Calculated properties

DFT-LDA predicts that trigonal MgBi2O6 (space group P-31m, #162) has a volume of 12.7 Å³ per atom.
GFN1-xTB (tight binding) gives trigonal GeSi5C6 (space group P31m, #157) a volume of 11.5 Å³ per atom.
DFT (PBEsol) gives rhombohedral CsRbSn2O3 (space group R-3m, #166) (P = 4.5 GPa) a volume of 21.3 Å³ per atom.
HSE06 hybrid DFT gives A15-type V3Ge a volume of 13.1 Å³ per atom. In the lab, it shows a volume of 13.48 Å³/atom (diffraction).
HSE06 hybrid DFT gives orthorhombic Ti2N (space group Pmmn, #59) a volume of 12.3 Å³ per atom. When Ti2N (I41/amd) is measured, the volume is 12.58 Å³/atom (diffraction).
DFT-LDA gives rhombohedral TiMoS4 (space group R3m, #160) (ε_[1-100] = -1.6%, uniaxial) a volume of 16.9 Å³ per atom.
BEEF-vdW gives monoclinic ordered In0.5Al1.5NSb (space group Cm, #8) a volume of 21.3 Å³ per atom.
revTPSS predicts that Cu3Ti (space group Fm-3m) has a volume of 12.5 Å³ per atom.
r2SCAN meta-GGA predicts that monoclinic Y4GePTe2 (space group P2/m, #10) has a volume of 26.8 Å³ per atom.
r2SCAN+rVV10 gives BaAu2P4 (space group Fddd) a volume of 22.6 Å³ per atom. In experiments on it, the volume is 22.54 Å³/atom (293 K, diffraction).
vdW-DF2 gives NOClF4 (space group I4cm) (at 1.5 GPa) a volume of 13.9 Å³ per atom.
DFT-LDA gives hexagonal YScB4 (space group P6/mmm, #191) a volume of 10.5 Å³ per atom.
DFT (PBEsol) predicts that orthorhombic Sr2CuPdCl8 (space group Fmmm, #69) (remark: not the ground state) has a volume of 24.4 Å³ per atom.
rVV10 predicts that trigonal ordered GeS1.5Te0.5 (space group P3m1, #156) has a volume of 22.6 Å³ per atom.
PET-OMAD-S (machine-learned potential) predicts that NaCl-type HfC has a volume of 12.2 Å³ per atom.
HSE06 hybrid DFT predicts that Hf6PtAl2 (space group P-62m) (-1% biaxial strain in the (11-20) plane) has a volume of 20.1 Å³ per atom.
r2SCAN meta-GGA gives monoclinic TiHfMoSi6 (space group P2, #3) a volume of 14.4 Å³ per atom.
LAK predicts that SrPt2GaAl (space group I-4m2) has a volume of 20.6 Å³ per atom.
HISS gives orthorhombic ordered Mg1.5Zn0.5OS (space group Pmm2, #25) a volume of 13.5 Å³ per atom.
r2SCAN meta-GGA predicts that rhombohedral Ir3SnPb2 (space group R32, #155) has a volume of 20.5 Å³ per atom.
SevenNet-l3i5 (machine-learned potential) gives hexagonal SnFe3Ge2 (space group P6/mmm, #191) (ε_[11-20] = -0.5%, uniaxial) a volume of 15.4 Å³ per atom.
HSE06 hybrid DFT predicts that orthorhombic Rh3AsP (space group I212121, #24) has a volume of 14.3 Å³ per atom.
SevenNet-0 (machine-learned potential) gives CsPdI3 (space group C2/m) (remark: doubtful: it relaxed to a cell whose proportions differ from the given one's by over 8%) a volume of 49.2 Å³ per atom.
DFT (PBEsol) gives monoclinic ordered Sr0.5Ca0.5Ag2S2 (space group C2/m, #12) a volume of 20.6 Å³ per atom.
PET-OMat-S (machine-learned potential) predicts that rhombohedral GaAl2B2Sb5 (space group R3m, #160) has a volume of 25.3 Å³ per atom.
HSE06 hybrid DFT gives Mg2Zn3Al (space group R-3m) (-0.8% biaxial strain in the (0001) plane) a volume of 17.1 Å³ per atom.
HSE06 hybrid DFT predicts that HfPtNiSi2 (space group I-4m2) has a volume of 14.6 Å³ per atom.
HSE06 hybrid DFT predicts that tetragonal CaMg2Al2 (space group I4/mmm, #139) has a volume of 24.2 Å³ per atom.
DFT (PBEsol) predicts that Cs2PdH2 (space group I4/mmm) has a volume of 25.5 Å³ per atom.
PBEsol+D3(BJ) predicts that CdN2F2 (space group C2/m) has a volume of 14.5 Å³ per atom.
HSE12s predicts that ScZrV2P2 (space group I4mm) has a volume of 15.1 Å³ per atom.
HSE06 hybrid DFT predicts that orthorhombic SrZn2AlSi (space group Imm2, #44) has a volume of 19.9 Å³ per atom.